We ran QSGW with the vertex on CsIO$_{3}$ (space group R3m) (on the r2SCAN structure) and found that its calculated direct band gap is 6.03 eV. In experiments on it, the band gap is 4.2 eV (powder).